{"formula": "Hf3Ru2Ir", "sg": "P4/mmm", "xc": "r2SCAN", "remark": "metallic, and in good metals electrons carry most of the heat", "electronic thermal conductivity by Wiedemann Franz at 300 K [W/(m K)]": 25, "bulk over shear modulus": 2.47, "longitudinal sound speed [km/s]": 4.65, "transverse sound speed [km/s]": 2.38, "mean sound speed [km/s]": 2.67, "Debye temperature [K]": 309, "minimum lattice thermal conductivity [W/(m K)]": 0.79}
{"formula": "Sc5ZrZn4", "sg": "P4/mmm", "xc": "r2SCAN", "remark": "metallic, and in good metals electrons carry most of the heat", "electronic thermal conductivity by Wiedemann Franz at 300 K [W/(m K)]": 13, "bulk over shear modulus": 1.63, "longitudinal sound speed [km/s]": 5.45, "transverse sound speed [km/s]": 3.17, "mean sound speed [km/s]": 3.51, "Debye temperature [K]": 388, "minimum lattice thermal conductivity [W/(m K)]": 0.90}
{"formula": "SrCaPdGa", "sg": "Amm2", "xc": "r2SCAN", "remark": "metallic, and in good metals electrons carry most of the heat", "electronic thermal conductivity by Wiedemann Franz at 300 K [W/(m K)]": 30, "bulk over shear modulus": 2.11, "longitudinal sound speed [km/s]": 3.50, "transverse sound speed [km/s]": 1.89, "mean sound speed [km/s]": 2.11, "Debye temperature [K]": 207, "minimum lattice thermal conductivity [W/(m K)]": 0.44}
{"formula": "Ti3GeC2 MAX phase", "xc": "r2SCAN", "remark": "metallic, and in good metals electrons carry most of the heat", "electronic thermal conductivity by Wiedemann Franz at 300 K [W/(m K)]": 43, "bulk over shear modulus": 1.37, "longitudinal sound speed [km/s]": 8.28, "transverse sound speed [km/s]": 5.04, "mean sound speed [km/s]": 5.57, "Debye temperature [K]": 718, "minimum lattice thermal conductivity [W/(m K)]": 1.9, "measured": "longitudinal speed of sound = 8230 m/s (312 MAX phase), transverse speed of sound = 5.06 km/s (at room temperature, by ultrasonic pulse echo, on a polycrystal), Debye temperature = 725 K (polycrystal, 96% dense, from elastic constants, ultrasonic pulse-echo)"}